DFT results

Q: What does hybrid DFT (HSE06) give for Mg4MnSe2Te3 (Imm2) (remark: not the ground state; doubtful)?
A: The orientationally averaged effective hole mass (harmonic average) is 0.529 mₑ.

Q: What does r²SCAN+SOC give for Ti$_{5}$MoAl$_{2}$C$_{4}$ (#156)?
A: The V/N is 12.5 Å3/atom.

Task: estimate the hybrid DFT (HSE06) result for MgSc$_{2}$CSn (#123) (remark: without LO-TO splitting).
Answer: maximum zone-center phonon frequency (no LO-TO splitting) 599 cm-1

Task: estimate the AM05 result for Sr$_{2}$PdPtGe$_{6}$ (#38) (remark: doubtful: it includes the strain energy of another functional's geometry).
Answer: alloy formation enthalpy from the I4mm parent compounds SrPdGe$_{3}$ and SrPtGe$_{3}$ 1.180 meV atom⁻¹

Task: estimate the MACE-MPA-0 (machine-learned potential) result for Y$_{2}$Na$_{2}$S$_{2}$TeSe (#38).
Answer: V/N 25.5 Å3/atom

Task: estimate the MGGAC result for GaAsS3Se (P1, no. 1).
Answer: electron effective mass 0.78 mₑ

Q: What does DFT-PBEsol give for BaLiCuSi (#160) (remark: without LO-TO splitting)?
A: The maximum zone-center phonon frequency (no LO-TO splitting) is 436 cm-1.

Q: What does MS-PBEl give for HfTiZn (#129)?
A: The DOS within ~0.2 eV of E$_{F}$ is 1.186 states/eV per atom.

Task: estimate the DFT-PBEsol result for Al$_{7}$PAs$_{5}$Sb (#160) (remark: without LO-TO splitting).
Answer: maximum zone-center phonon frequency (no LO-TO splitting) 431 cm-1

Task: estimate the DFT (r2SCAN) result for Al5N2As3 (R3m).
Answer: unit-cell edge length a 3.643 angstrom, c 45.40 angstrom, crystal density 3.702 g/cm³ and mean distance to the closest neighbouring atom 2.124 angstrom

Task: estimate the PET-MAD-S 1.6 (machine-learned potential) result for Mg$_{3}$PdZn$_{2}$ (#123).
Answer: bulk elastic modulus 62 GPa

Task: estimate the DFT (r2SCAN) result for InGa$_{2}$N$_{2}$As (#44) (biaxially strained by +1.5% in the (001) plane, cell otherwise fixed).
Answer: mean distance to the closest neighbouring atom 2.125 angstrom, minimum first-shell distance around As 2.387 angstrom and distance from arsenic to the furthest atom in its first coordination sphere 2.577 angstrom

Task: estimate the DFT (r2SCAN) result for Sc$_{2}$GeSe (#166).
Answer: formation energy per atom -1.44 eV atom⁻¹

Experiment gives Lu2C3N6 (R32) a volume of 15.16 Å³/atom (293 K, diffraction).
Q: What does optB88-vdW give for Lu$_{2}$C$_{3}$N$_{6}$ (#12)?
A: The V/N is 12.1 Å3/atom.

In experiments on Cd0.5Zn0.5S0.5Se0.5 (wurtzite, P63mc), the band gap is 2.45 eV (film, 300 K, optical transmission).
Q: What does DFT-PBEsol give for CdZnSSe (#160) (-4.5% strain applied along the [0001] axis)?
A: The computed minimum direct band gap is 0.715 eV.

Q: What does DFT-PBEsol give for Ba$_{3}$Sr$_{4}$O$_{7}$ (#71)?
A: The lowest zone-center optical phonon frequency (negative if imaginary) is 53.30 cm-1, the ε$_{∞}$ (isotropic average) is 4.076 and the directionally averaged long-wavelength refractive index is 2.019.